Simulation summary

* orthorhombic InB2AlP4 (#38): GGA-PBEsol longitudinal acoustic velocity (polycrystalline average) 7.321 km s⁻¹, transverse elastic wave velocity in the polycrystal 4.204 km s⁻¹, elastic Debye temperature θD 545.0 K
* CsCl-type cesium bromide (#221): GGA-PBEsol longitudinal acoustic velocity (polycrystalline average) 2.478 km s⁻¹, transverse elastic wave velocity in the polycrystal 1.432 km s⁻¹, elastic Debye temperature θD 140.7 K; vs experimental value: longitudinal speed of sound 2.464 km/s (CsCl structure, polycrystal, derived from elastic constants and density, VRH average), transverse speed of sound 1.413 km/s (CsCl type, single crystal, 286 K, Hill average of single-crystal constants, ultrasonic pulse), Debye temperature 145 K (single crystal)
* face-centered cubic titanium: MEAM (force field) longitudinal acoustic velocity (polycrystalline average) 6.159 km s⁻¹, transverse elastic wave velocity in the polycrystal 3.216 km s⁻¹, elastic Debye temperature θD 411.5 K; vs experimental value: Ti (P63/mmc): transverse speed of sound 3.125 km/s (polycrystal, 295 K); Ti (hcp, P63/mmc): longitudinal speed of sound 6021 m/s (polycrystal); Ti (phase not stated): Debye temperature 420 K (mostly from low-temperature calorimetry)
* normal spinel zinc orthostannate: GGA-PBEsol longitudinal acoustic velocity (polycrystalline average) 5.999 km s⁻¹, transverse elastic wave velocity in the polycrystal 2.740 km s⁻¹, elastic Debye temperature θD 406.7 K